{"compound": "monoclinic C6 Nb2 Sr1 Ta1", "space_group": "Cm", "system": "biaxial ε_∥ = -3.6%, (010) plane", "method": "r²SCAN", "electronic density of states near the Fermi level (within about 0.2 eV) [states/eV per atom]": 0.395}
{"compound": "YPaO4", "space_group": "I41/amd", "system": "+1.5% biaxial strain in the (001) plane", "method": "r²SCAN", "a-axis lattice constant [Å]": 5.448, "unit-cell edge length c [Å]": 10.63, "crystallographic density D_x [g/cm^3]": 8.081, "average nearest-neighbor distance [Å]": 2.316, "minimum distance from Pa to its nearest neighbors [Å]": 2.304, "longest Pa–X distance (X = first-shell neighbor) [Å]": 2.304}
{"compound": "diamond (C)", "system": "biaxial ε_∥ = -0.5%, (001) plane", "experiment": "unstrained C (diamond, Fd-3m): smallest direct gap = 7.3 eV (Γ25'v to Γ15c)", "method": "HSE06+D4", "theoretical minimum vertical band gap [eV]": 6.928}
{"compound": "orthorhombic F5 K1 Ni2", "space_group": "Imma", "method": "PBE+U", "E_form [eV atom⁻¹]": -2.41}
{"compound": "orthorhombic Hf1 Te4 Ti1", "space_group": "Cmmm", "method": "GGA-PBEsol", "E_form [eV atom⁻¹]": -0.61}
{"compound": "γ-CuBr", "system": "-0.8% axial strain in the [110] direction", "experiment": "unstrained CuBr (F-43m): highest zone-centre phonon = 135 cm⁻¹ (77 K, inelastic neutron scattering)", "method": "PET-MAD-S 1.6 (machine-learned potential)", "remark": "without LO-TO splitting", "ω_max(Γ) [cm⁻¹]": 138}
{"compound": "CdHgSe2", "space_group": "P-4m2", "system": "-1% biaxial strain in the (001) plane", "method": "GGA-PBEsol", "mean atomic volume [Å^3/atom]": 28.5}
{"compound": "tetragonal O2 Pb1 Sn1", "space_group": "P4mm", "system": "+2% axial strain in the [001] direction", "method": "PBE+D3(BJ)", "remark": "without LO-TO splitting", "ω_max(Γ) [cm⁻¹]": 430}
{"compound": "rhombohedral As4 Ga1 In3", "space_group": "R3m", "system": "biaxial ε_∥ = +1.6%, (0001) plane", "method": "r²SCAN", "lowest zone-center optical phonon frequency (negative if imaginary) [cm⁻¹]": 38.06}
{"compound": "CdBr2", "system": "sheet", "method": "HSE", "electron affinity (EA) [eV]": 3.85}
{"compound": "FeNi3Ge2O8", "space_group": "P21/c", "method": "PBE+U", "E_form [eV atom⁻¹]": -1.68}
{"compound": "CdZn4Se5", "space_group": "I-4m2", "method": "PBE+D3", "electron band mass [m₀]": 0.09}
{"compound": "Sn2Si3", "space_group": "Cm", "system": "-1% biaxial strain in the (001) plane", "method": "PBE0@PBE", "remark": "doubtful: the step to a band edge, which was taken from another method's bands, may not hold here", "theoretical minimum vertical band gap [eV]": 1.530}
{"compound": "HfPtS2Se2", "space_group": "Pm", "system": "+4.5% shear strain between [010] and [100]", "method": "GGA-PBEsol", "hole effective mass (harmonic mean over directions) [m₀]": 0.572}
{"compound": "monoclinic Ca2 Hf1 O6 Ru1", "space_group": "C2/m", "method": "GGA-PBE", "total magnetic moment per atom [μ_B/atom]": 0.20}
{"compound": "tetragonal Al2 Co1 Ni2 Pt1", "space_group": "P4mm", "method": "GGA-PBE", "mean atomic volume [Å^3/atom]": 12.4}
{"compound": "Mo3Ru3Co", "space_group": "R3m", "system": "+3% biaxial strain in the (0001) plane, other dimensions held", "method": "PET-OMat-S (machine-learned potential)", "energy relative to the unstrained structure [meV atom⁻¹]": 42.17, "direction-averaged in-plane stress σ_ip (positive for tension) [GPa]": 14.59}
{"compound": "hexagonal α-Al2S3", "system": "biaxial ε_∥ = +2%, (0001) plane", "method": "PET-MAD-S 1.6 (machine-learned potential)", "mean atomic volume [Å^3/atom]": 21.9}
{"compound": "cubic Mo1 W3", "space_group": "Fm-3m", "system": "+2% (001) biaxial strain, out-of-plane dimension fixed", "method": "GGA-PBEsol", "average nearest-neighbor distance [Å]": 2.761, "minimum distance from Mo to its nearest neighbors [Å]": 2.761, "longest Mo–X distance (X = first-shell neighbor) [Å]": 2.761}
{"compound": "monoclinic Ni1 Ru2 Si4 V1", "space_group": "Pm", "system": "at the lattice parameters of HfRu2NiSi4", "method": "r²SCAN", "electron spin polarization in an energy window around E_F [%]": 22.28, "maximum local spin moment [μB]": 1.574}
{"compound": "tetragonal Au1 Cu1 Hf2 Si4", "space_group": "P-4m2", "method": "PET-MAD-S 1.6 (machine-learned potential)", "mean atomic volume [Å^3/atom]": 15.9}
{"compound": "Cd4SeS3", "space_group": "P-43m", "method": "HSEsol", "theoretical minimum vertical band gap [eV]": 1.839}
{"compound": "monoclinic Ge1 O6 Si2", "space_group": "C2", "system": "+1% axial strain in the [100] direction", "method": "GGA-PBE", "lowest zone-center optical phonon frequency (negative if imaginary) [cm⁻¹]": 111.7}
{"compound": "rhombohedral CdTiO3", "system": "biaxial ε_∥ = +2%, (0001) plane", "experiment": "CdTiO3 (R-3): band gap = 3.98 eV (film, 125.07 nm, UV-Vis transmission)", "method": "HSE", "theoretical bandgap energy [eV]": 4.65}